First-principles data

Crystal, Symmetry, Case, measured, Theory, Remark, Result
InGa2AlSb4, Amm2, -, -, LDA, doubtful: it includes the strain energy of another functional's geometry, formation energy -0.1 eV/atom
Y4Au3Zn, P4/mmm, -, -, PBEsol, without LO-TO splitting, highest zone-center phonon 178 cm-1
PF3 (phosphorus(III) fluoride), Ama2, -, -, LDA, -, volume 15 Å³/atom
Cs2KInBr4, P2/m, at 3 GPa, -, r2SCAN, -, volume 37 Å³/atom
L12 scandium trialuminide, -, -, -, LDA, -, volume 16 Å³/atom
AgAlO2, P3m1, -, -, RPA@r2SCAN, -, formation energy -2.2 eV/atom
HfRuI6, P-31m, -1.5% biaxial strain in the (0001) plane, -, rVV10, -, theoretical smallest direct gap 0.990 eV
Sc2InN3, P-3m1, +0.5% uniaxial strain along [0001], -, LMBJ, -, theoretical smallest direct gap 2.899 eV
AlSiP, P3m1, -3% uniaxial strain along [0001], -, r2SCAN, -, "energy relative to the unstrained cell 10.25 meV/atom; uniaxial stress, positive in tension -5.303 GPa"
Ba2Zn4AlGaGe2, Amm2, on the lattice of Ba2Zn4AlGaSn2, -, r2SCAN+rVV10, -, density of states within about 0.2 eV of the Fermi level 0.355 states/eV per atom
YSH, P6_3/mmc, +2% biaxial strain in the (11-20) plane, -, HSE06, -, strain normal to the (11-20) plane -0.885 %
Ga2AsSb, Pmm2, -, -, optB86b-vdW, doubtful: it includes the strain energy of another functional's geometry, formation energy -0.2 eV/atom
HgSnSTe, C2/m, -, -, SG4, -, density of states within about 0.2 eV of the Fermi level 0.306 states/eV per atom
Al7As3Sb4, R3m, -, -, PET-MAD-S 1.6+D3(BJ) (machine-learned potential), -, formation energy -0.3 eV/atom
ZrRh2, Fd-3m, -, -, vdW-DF-cx, -, theoretical band gap 0.0 eV
SnSe2 (stannic selenide), Pa-3, -, SnSe2 (P-3m1): volume = 25.74 Å³/atom (diffraction), MACE-MPA-0 (machine-learned potential), -, volume 30 Å³/atom